Computed values

Crystal & Space group & Method & Result & expt. \\
\hline
trigonal CdSbAsO6 & #163 & r²SCAN & Cd 4d PDOS per atom integrated over occupied states 9.9; occupied Cd 4d band center relative to the valence band maximum -5.56 eV; Sb 5s PDOS per atom integrated over occupied states 0.7; occupied Sb 5s band center relative to the valence band maximum -7.77 eV; Sb 5p PDOS per atom integrated over occupied states 1.1; occupied Sb 5p band center relative to the valence band maximum -4.29 eV & - \\
hexagonal HfZrBiP & #187 & r²SCAN & mean Bader charge on hafnium atoms 1.61 e; mean Bader charge on zirconium atoms 1.54 e; mean Bader charge on bismuth atoms -1.17 e; mean Bader charge on phosphorus atoms -1.97 e & - \\
monoclinic RbMnF4 & #14 & r2SCAN+U & linear pressure coefficient of E_g -78.6 meV/GPa; computed bandgap volume deformation potential α_V 3.24 eV; computed direct-gap volume deformation potential a_V 3.58 eV; logarithmic volume derivative of the magnetic moment 0.04; B 41.2 GPa & bulk modulus = 49 GPa (powder, 295 K, energy-dispersive X-ray diffraction under pressure) \\
HfRu3Al2 & P4/mmm & r²SCAN & interband ε_2 at 3 eV 18; interband ε_2 at 5 eV 11 & - \\